DFT results

La$_{3}$FeAl$_{2}$O$_{9}$ [P4/mmm], +2% biaxial strain in the (110) plane by DFT (PBEsol) -> atomic volume 11.1 Å³ per atom
SnGe$_{2}$SeTe$_{2}$ [P3m1] by DFT (PBEsol) -> atomic volume 26.3 Å³ per atom
TmAgGe [P-62m] by DFT-LDA -> atomic volume 19.2 Å³ per atom
CsRbNiF6 [F-43m] by DFT (PBEsol) -> atomic volume 18.1 Å³ per atom
CaOsO$_{2}$Se [P4/mmm], at 3 GPa by MACE-MPA-0 (machine-learned potential) -> atomic volume 15.5 Å³ per atom
BaNi$_{2}$PAs [I4mm], -0.5% biaxial strain in the (001) plane by DFT (PBEsol) -> atomic volume 18.6 Å³ per atom
MgCu$_{2}$SnTe$_{4}$ [I-4], -0.5% uniaxial strain along [001] by DFT (PBEsol) -> atomic volume 29.2 Å³ per atom
zirconium ditelluride (ZrTe$_{2}$) [P-3m1] by DFT (PBEsol) -> atomic volume 28.5 Å³ per atom
CsPbBr2I [Amm2] by DFT (PBEsol) -> atomic volume 43.6 Å³ per atom
GeSi3 [P3m1], +0.8% uniaxial strain along [0001] by DFT (PBE) -> atomic volume 21.4 Å³ per atom
GeBi$_{2}$Sb$_{2}$Te$_{7}$ [P3m1], -0.8% biaxial strain in the (0001) plane by optB88-vdW -> atomic volume 34.3 Å³ per atom
PtAg5 [P-3m1] by DFT (PBEsol) -> atomic volume 16.2 Å³ per atom
CSi$_{3}$ [P3m1] by DFT (PBEsol) -> atomic volume 14.5 Å³ per atom
high cristobalite (silica), +1% biaxial strain in the (110) plane by PET-OMAD-S+D3(BJ) (machine-learned potential) -> atomic volume 17.2 Å³ per atom; vs measured: unstrained SiO2 (Fd-3m): volume 15.04 Å³/atom (diffraction)
Si$_{2}$C$_{3}$ [R3m], at 6 GPa by r2SCAN meta-GGA -> atomic volume 9.1 Å³ per atom
wurtzite GaN [P63mc] by Stillinger-Weber (force field) -> atomic volume 11.5 Å³ per atom; vs measured: volume 11.52 Å³/atom (diffraction)